Calculated properties

According to PBEsol, W (Im-3m, cubic) (+2% biaxial strain in the (111) plane) has a calculated band gap of 0.00 eV. As measured, unstrained W (Im-3m) has a band gap of 0 eV (a metal, no gap). At the PBEsol level, WSiC₂ (P6₃mc, hexagonal) shows a c33 of 488.9 GPa, a c44 of 82.45 GPa, a ν_VRH of 0.290, a longitudinal wave speed cL in a polycrystal of 6.766 km s⁻¹, a polycrystalline transverse sound velocity of 3.681 km s⁻¹ and a θD^el of 540.8 K. At the PBEsol level, CuAu-ordered Ga₀.₅Al₀.₅As (P-4m2, tetragonal) (+0.8% uniaxial strain along [001]) shows an atomic volume of 22.8 Å^3/atom. At the PBEsol level, HfZrBSi (P4/mmm, tetragonal) (on the lattice of HfZrCSi) shows an average nearest-neighbor distance ⟨dNN⟩ of 2.496 Å and an average B-site bond length (6 nearest neighbors) of 2.501 Å. According to LDA, rock-salt PbSe (-0.8% biaxial strain in the (001) plane) has an atomic volume of 26.6 Å^3/atom. Experiment gives unstrained PbSe (Fm-3m) a volume of 28.67 Å³/atom (298 K, diffraction). According to r2SCAN, ordered Mg₀.₅Hg₀.₅Se (P3m1, trigonal) has an atomic volume of 27.9 Å^3/atom. At the PET-OMAD-S (machine-learned potential) level, NaCl-type NaBr shows a bulk modulus B of 21 GPa. As measured, NaBr (Fm-3m) has a bulk modulus of 19.9 GPa (NaCl structure, 298 K, adiabatic). According to PBEsol, cubic CdTe has an atomic volume of 34.3 Å^3/atom. In experiments on it, the volume is 34.01 Å³/atom (diffraction). According to PET-OMAD-S (machine-learned potential), ordered CuI₀.₅Br₀.₅ (P-4m2, tetragonal) has a bulk modulus B of 51 GPa. According to MS2, BeAlNi₂ (Fm-3m, cubic) has an atomic volume of 10.3 Å^3/atom. At the PBEsol level, matlockite-type BaFBr (P4/nmm, tetragonal) shows a bulk modulus B of 43 GPa. As measured, it has a bulk modulus of 42 GPa (powder, high-pressure X-ray diffraction). At the LDA level, MgAl₂O₄ spinel (Fd-3m, cubic) shows a directionally averaged hole effective mass (harmonic mean) of 2.628 m_0. According to PBE, TaCuNiAl (P4mm, tetragonal) has a density of states N(E) averaged over approximately EF ± 0.2 eV of 0.699 states/eV per atom and a mean carrier speed at the Fermi energy of 4.541 10⁵ m/s. According to PBEsol, dolomite CaMgC2O6 (R-3) has a min. optical phonon freq. at Γ (imag. as negative) of 151.2 1/cm, a mean κ_lat (T = 300 K) of 6.938 W m⁻¹ K⁻¹, a lattice thermal conductivity perpendicular to the c axis at 300 K of 7.378 W m⁻¹ K⁻¹, a c-axis phonon thermal conductivity κph at T = 300 K of 6.060 W m⁻¹ K⁻¹ and a mean phonon thermal conductivity κph at 300 K, excluding phonon-isotope scattering of 6.986 W m⁻¹ K⁻¹. Measurements on it find a thermal conductivity of 5.51 W/(m K) (dolomite, 293 K), a thermal conductivity of 4.7 W/(m K) (dolomite, single crystal, in the basal plane, 298 K) and a thermal conductivity of 4.3 W/(m K) (dolomite, single crystal, along c, 298 K). At the WC level, ordered Al₀.₅In₀.₅Sb (P-4m2, tetragonal) shows an electron effective mass of 0.03 m_0. At the PBE0@PBE level, wurtzite CdS (P6₃mc, hexagonal) (+1% biaxial strain in the (0001) plane) shows a calculated band gap of 2.81 eV. When unstrained CdS (P63mc) is measured, the band gap is 2.4 eV (295 K).